Compound	Symmetry	System	experiment	Method	Result
intermetallic Ta3Hg	Pm-3n	-	-	PBEsol	density of states within about 0.2 eV of the Fermi energy 1.547 states/eV per atom
intermetallic Sc2RuAl	P4/mmm	P = 1.5 GPa	-	MS-B86bl	density of states within about 0.2 eV of the Fermi energy 0.411 states/eV per atom; avg. Fermi velocity v_F 5.017 10⁵ m/s
intermetallic SrYPt2Ga2	P-3m1	-	-	PBEsol	density of states within about 0.2 eV of the Fermi energy 0.553 states/eV per atom; G_Hill 28.35 GPa; VRH Young's modulus 76.27 GPa; elastic stiffness coefficient c11 150.9 GPa; elastic stiffness coefficient c12 91.94 GPa; elastic stiffness coefficient c13 56.14 GPa
L12 CoPt3	-	(001) biaxial strain, ε = +1.5%	unstrained CoPt3 (Pm-3m): ordered moment 1.64 μB (for Co, polarized neutron diffraction)	r2SCAN+SOC	density of states within about 0.2 eV of the Fermi energy 0.790 states/eV per atom; highest spin moment of any atom 2.273 μB; maximum absolute site-resolved orbital moment m_orb 0.073 μB
Mo2Rh	I4/mmm	-	-	r2SCAN+SOC	density of states within about 0.2 eV of the Fermi energy 0.448 states/eV per atom; avg. Fermi velocity v_F 6.611 10⁵ m/s; direction-averaged Drude plasma frequency 6.413 eV; ab-plane unscreened plasma frequency 6.721 eV; Drude plasma frequency for light polarized along c 5.747 eV; (ρλ)_avg over directions 9.550 10⁻¹⁶ Ω m²
intermetallic Pt3Al	Pm-3m	(110) biaxial strain, ε = +0.8%	-	PBEsol	density of states within about 0.2 eV of the Fermi energy 0.665 states/eV per atom; avg. Fermi velocity v_F 3.841 10⁵ m/s; strain-induced change in total energy 2.544 meV atom⁻¹; direction-averaged in-plane stress σ_ip (positive for tension) 3.462 GPa
intermetallic TiNbWAl	P4mm	P = 7.5 GPa	-	HSE06	density of states within about 0.2 eV of the Fermi energy 0.363 states/eV per atom; avg. Fermi velocity v_F 3.171 10⁵ m/s
In2Au3Sb5 (indium gold antimonide)	R3m	-	-	HISS	density of states within about 0.2 eV of the Fermi energy 0.458 states/eV per atom
BaRhSnGe2	I4mm	-	-	LDA	density of states within about 0.2 eV of the Fermi energy 0.374 states/eV per atom
hexagonal VB2	-	-	-	AM05	density of states within about 0.2 eV of the Fermi energy 0.392 states/eV per atom; avg. Fermi velocity v_F 5.029 10⁵ m/s
Pd2B	Pnnm	-1% uniaxial strain along [001]	-	MN15-L	density of states within about 0.2 eV of the Fermi energy 0.249 states/eV per atom
intermetallic ZrNiZnAl	P-6m2	-	-	PBEsol	density of states within about 0.2 eV of the Fermi energy 0.320 states/eV per atom; G_Hill 73.34 GPa; VRH Young's modulus 187.0 GPa; elastic stiffness coefficient c11 238.2 GPa; elastic stiffness coefficient c12 94.84 GPa; elastic stiffness coefficient c13 84.35 GPa
eta-AuSn4	Ccce	(010) biaxial strain, ε = -0.8%	-	HISS+SOC	density of states within about 0.2 eV of the Fermi energy 0.358 states/eV per atom; strain-induced change in total energy 0.931 meV atom⁻¹; direction-averaged in-plane stress σ_ip (positive for tension) -0.773 GPa
intermetallic W5Fe	P4/mmm	-	-	HSE06	density of states within about 0.2 eV of the Fermi energy 0.356 states/eV per atom; spin polarisation near the Fermi level -1.98 %; G_Hill 140.1 GPa; VRH Young's modulus 361.3 GPa; elastic stiffness coefficient c11 503.0 GPa; elastic stiffness coefficient c12 185.5 GPa
TaTiN2 (tantalum titanium nitride)	Pmma	-	-	optB86b-vdW	density of states within about 0.2 eV of the Fermi energy 0.475 states/eV per atom
intermetallic PtNi5	P-6m2	-	-	r2SCAN	density of states within about 0.2 eV of the Fermi energy 1.347 states/eV per atom; spin polarisation near the Fermi level -77.31 %; highest spin moment of any atom 0.860 μB